Computed values

crystal & space group & case & method & remark & result & experiment \\
\hline
KO$_4$Cl (0 0 1) & Pnma & 11.2 Å film & PBE+D3 & doubtful: it includes the strain energy of another functional's geometry & surface formation energy 0.24 J m-2 & - \\
ordered Na$_{0.25}$Li$_{1.75}$O & P$\bar{4}$3m & - & LDA (VWN) & doubtful: it includes the strain energy of another functional's geometry & ΔH$_{mix}$ relative to Li$_2$O (Fm$\bar{3}$m) and Na$_2$O (Fm$\bar{3}$m) 66.31 meV per atom & - \\
rock-salt ZrC & - & - & PBE & - & mean density of states in a window of roughly ±0.2 eV centred on E$_F$ 0.151 states/eV per atom; average Fermi velocity 5.638 10⁵ m/s & - \\
TeO$_2$ & P2$_1$2$_1$2$_1$ & - & HSE06@PBE & - & calculated min. direct gap 4.272 eV & TeO2 (alpha-TeO2 (paratellurite), P41212): smallest direct gap 3.79 eV (powder, diffuse reflectance spectroscopy) \\
LuAu2In & Fm-3m & - & PBE & - & mean density of states in a window of roughly ±0.4 eV centred on E$_F$ 0.373 states/eV per atom & - \\
HfGeO$_4$ (1 0 0) & Cmmm & 6.5 Å film & PBEsol & - & ionization energy 8.09 eV & - \\
ordered Sn$_{0.5}$Si$_{0.25}$Ge$_{0.25}$O$_2$ & Immm & P$_{\mathrm{O}}$ defect (next to 1 Ge, 1 Si and 1 Sn), 1 in 16 & r2SCAN & - & a-axis lattice constant 6.456 angstrom; b-axis lattice constant 6.227 angstrom; c 6.793 angstrom; average distance from the impurity site to the 3 nearest atoms 2.304 angstrom; per-atom volume change ΔV/V$_0$ 10.17 % & - \\
Ge$_3$Si$_2$C & Cm & neutral V$_{\mathrm{Si}}$ defect (next to 2 C), 36-atom cell & PBEsol & - & mean density of states in a window of roughly ±0.4 eV centred on E$_F$ 0.209 states/eV per atom & - \\
α-cristobalite SiO2 & P43212 & (001) surface, 8.8 Å film & PBEsol & - & surface formation energy 2.06 J m-2 & SiO2 (amorphous): mean surface energy 0.26 J/m² (siloxane (Si-O-Si) surface) \\
GeIn$_2$Te$_4$ & - & neutral In$_{\mathrm{Ge}}$ defect in a sheet, 28-atom cell, from the pure elements & PET-MAD-S 1.6 (machine-learned potential) & doubtful: the cell's symmetry or starting geometry may have kept it from a lower structure & ΔE$_f$ -0.94 eV & - \\
orthorhombic CdP$_2$ & - & neutral P$_{\mathrm{i}}$ defect, 24-atom cell & PBEsol+D3(BJ) & - & calculated electronic gap between occupied and empty levels 0.000 eV & - \\
fergusonite YNbO$_4$ (0 1 0) & - & 11.1 Å film & PBE & - & conduction band minimum below the vacuum level 3.66 eV & - \\
α-AgF$_2$ & Pbca & - & PBE+D3(BJ) & - & formation energy from the elements -1.09 eV per atom & formation enthalpy -360.1 kJ/mol, or -1.244 eV per atom (at 298 K, from a thermochemical table) \\
ordered CsPbBr$_{2.75}$Cl$_{0.25}$ & Pm & - & LDA & - & formation energy from the elements -1.62 eV per atom & - \\
TiN (1 1 0) & - & 10.3 Å film & MEAM (force field) & - & surface formation energy 2.47 J m-2 & - \\
ordered GaTe$_{0.25}$S$_{0.75}$ & - & 2D sheet & HSE06@PBE & doubtful & conduction band minimum below the vacuum level 3.92 eV & - \\